DFT results

[GGA-PBEsol] rock salt magnesium sulfide: mean atomic volume = 17.7 Å³/atom; vs measured: volume = 17.61 Å³/atom (diffraction)
[MACE-MPA-0 (machine-learned potential)] rock salt mercury telluride: mean atomic volume = 29.5 Å³/atom; vs measured: HgTe (F-43m): volume = 33.70 Å³/atom (diffraction)
[r²SCAN+D3(BJ)] AlB3N4 (space group Pmm2): mean atomic volume = 10.3 Å³/atom
[GGA-PBE] manganese aluminum boride MAB phase, without spin polarization: mean atomic volume = 9.0 Å³/atom; vs measured: Mn2AlB2 (Cmmm): volume = 9.35 Å³/atom (diffraction)
[GGA-PBEsol] ThRh2Si2 (space group I4/mmm): mean atomic volume = 16.7 Å³/atom
[PET-OMat-S (machine-learned potential)] CoNiGe4 (space group R-3m): mean atomic volume = 15.3 Å³/atom
[GGA-PBEsol] FeCoPtNi (space group Pmmm), -2% [010] uniaxial strain: mean atomic volume = 11.9 Å³/atom
[CHGNet 0.3.0 (machine-learned potential)] NaBaNbBiO6 (space group F-43m), at p = 12 GPa: mean atomic volume = 14.1 Å³/atom
[GGA-PBEsol] HfSn3O6 (space group P4/mmm), at p = 2 GPa: mean atomic volume = 13.5 Å³/atom
[MACE-MPA-0 (machine-learned potential)] ZrTa5C6 (space group C2/m): mean atomic volume = 11.4 Å³/atom
[PET-OMat-S (machine-learned potential)] cobalt(II) telluride (space group P6_3/mmc): mean atomic volume = 17.5 Å³/atom
[GGA-PBEsol] SZO (space group Imma): mean atomic volume = 13.8 Å³/atom; vs measured: SrZrO3 (Pnma): volume = 13.79 Å³/atom (diffraction)